DFT results

We ran PET-OMat-S (machine-learned potential) on K$_2$WO$_4$ in Fd-3m and found that its V/N is 18.7 Å³ per atom. In the lab, K2WO4 (C2/m) shows a volume of 18.36 Å³/atom (diffraction). We ran r2SCAN+rVV10 on NbWS2Se2 in P3m1 and found that its V/N is 20.2 Å³ per atom.